Computed values

With r2SCAN+rVV10, we obtain for the (100) face of Na3CrO4 (space group I-42m) (12.5 Å film) a magnetic moment per atom of 0.12 μB per atom.
With WC, we obtain for the (11-20) face of KVSe2 (space group P63/mmc) (6.9 Å film) (remark: doubtful: the cells may differ in a second way, such as a distortion that only some of them made, so their differences needn't come from the stated change) a VBM depth below vacuum of 2.86 eV.
With DFT-HSE06, we obtain for a 2D sheet of MoO2Cl2 (space group Cc) (1 layer) a calculated electronic band gap of 3.33 eV.
Calculations on the (010) face of InGa2P2Sb (space group Cm) (8.2 Å film) with PBEsol+D3 yield a calculated electronic band gap of 1.10 eV.
With HSE03, we obtain for the (11-20) face of ScSH (space group P-6m2) (8.7 Å film) a calculated E_g^dir of 2.226 eV.
With PET-OMat-S (machine-learned potential), we obtain for MgAg2Cu (space group I-4m2) a lowest optical-branch frequency at the BZ center (negative for an imaginary mode) of 101.7 cm-1.
With DFT-r2SCAN, we obtain for CaMn4Ge6 (space group I-42m) (remark: doubtful) an elastic stiffness constant C11 of 148.4 GPa, an elastic stiffness constant C12 of 23.28 GPa, an elastic stiffness constant C13 of 47.53 GPa, an elastic stiffness constant C33 of 207.4 GPa and an elastic stiffness constant C44 of 44.99 GPa.
With DFT-PBEsol, we obtain for MgHoSn (space group I4/mmm) (remark: doubtful) a density of states N(E) averaged over approximately E_F ± 0.2 eV of 2.336 states/eV per atom.
Calculations on Sc2Ru3Al (space group Cmmm) with r2SCAN+SOC yield a density of states N(E) averaged over approximately E_F ± 0.2 eV of 0.787 states/eV per atom.
Calculations on Ag2SO3 (space group P21/c) with PET-OMAD-S (machine-learned potential) yield a volume per atom of 14.3 Å³/atom. As measured, Ag2SO3 (P21/c) has a volume of 14.69 Å³/atom (diffraction).
With MACE-MPA-0 (machine-learned potential), we obtain for Ba6AlIn3O12 (space group Amm2) a maximum phonon frequency at Γ (simulation cell) of 624.0 cm-1.
With r2SCAN+rVV10, we obtain for the (101) face of FeIn2Se4 (space group I-42m) (10.3 Å film) a largest atomic spin magnetic moment of 3.383 μB.
Calculations on the point defect P_Se (site 2 of 6) in a sheet of ScBi2SbSe6 (1 in 24) with DFT-HSE06 (remark: doubtful) yield a work function of 6.10 eV.
With rMS-RPBEl, we obtain for the (010) face of SrAg2InGa (space group Imm2) (6.7 Å film) (remark: doubtful: it includes the strain energy of another functional's geometry) a surface energy per unit area of 0.72 J/m2.
Calculations on the (100) face of SrMgIn3 (space group I-4m2) (7.0 Å film) with DFT-r2SCAN (remark: doubtful) yield a density of states N(E) averaged over approximately E_F ± 0.2 eV of 0.671 states/eV per atom.
With DFT-PBEsol, we obtain for MgAuBiTe3 (space group P21/m) a bulk modulus K of 33 GPa.
Calculations on In2NAs (space group Pmc21) with DFT-HSE06 yield a density of states N(E) averaged over approximately E_F ± 0.2 eV of 0.031 states/eV per atom.
Calculations on the (001) face of LiO2 (space group Pbca) (7.4 Å film) with vdW-DF-cx yield a conduction band minimum below the vacuum level of 4.62 eV.
Calculations on the point defect Si_Nb⁰ (site 1 of 3) in Nb10Si6C (space group P-31m) (34-atom cell, from the pure elements) with r2SCAN+D3(BJ) yield a defect formation enthalpy ΔH_f of 1.74 eV.
With DFT-HSE06, we obtain for AgCl (space group R3m) a calculated maximum bandgap in the neighbourhood of the Fermi energy of 2.715 eV and a calculated energy gap between occupied and unoccupied states of 2.715 eV. In the lab, AgCl (phase not stated) shows a band gap of 3.2 eV (50 K).
Calculations on the (110) face of Mo2GeSi3 (space group P4mm) (6.8 Å film) with DFT-r2SCAN yield a density of states N(E) averaged over approximately E_F ± 0.2 eV of 0.638 states/eV per atom.
Calculations on the (110) surface of ThIrBi (space group F-43m) (9.6 Å film) with r2SCAN+SOC yield a conduction band minimum below the vacuum level of 3.33 eV.
With v2-sregTM, we obtain for Nb2Pt9Al (space group P4/mmm) a density of states N(E) averaged over approximately E_F ± 0.4 eV of 0.745 states/eV per atom.
With DFT-HSE06, we obtain for C substituting for O (4-fold site) in Ca5Ir3O12 (space group P-62m) (1 in 24) a substitution energy of 3.92 eV.
With r2SCAN+SOC, we obtain for the (11-20) surface of La3P2 (space group R-3m) (6.2 Å film) a density of states N(E) averaged over approximately E_F ± 0.2 eV of 0.966 states/eV per atom.
Calculations on Mg substituting for Pt in CoPt3 (space group Pm-3m) (1 in 24) with HSE12s yield a density of states N(E) averaged over approximately E_F ± 0.4 eV of 0.528 states/eV per atom, a spin polarization around the Fermi energy of -11.23 % and a largest atomic spin magnetic moment of 2.679 μB.
With rev-vdW-DF2, we obtain for the (101) face of Au4Cu (space group I4/mmm) (11.3 Å film) a work function of 5.25 eV.
Calculations on In4GaP4Sb (space group Imm2) with DFT-HSE06 (remark: doubtful: it includes the strain energy of another functional's geometry) yield a heat of formation of -0.29 eV per atom.
Calculations on Ti5Se4 (space group I4/m) with DFT-r2SCAN yield a volume per atom of 18.2 Å³/atom.
Calculations on Pd2TeSe6 (space group P-31m) with DFT-PBEsol (remark: doubtful: it relaxed to a cell whose proportions differ from the given one's by over 8%) yield a calculated electronic band gap of 0.00 eV.
Calculations on TiCuSb (space group I4/mmm) with DFT-PBEsol yield a lowest optical-branch frequency at the BZ center (negative for an imaginary mode) of 79.95 cm-1.
With vdW-DF3-opt1, we obtain for Hf6FeSn2 (space group P-62m) a density of states N(E) averaged over approximately E_F ± 0.4 eV of 0.902 states/eV per atom.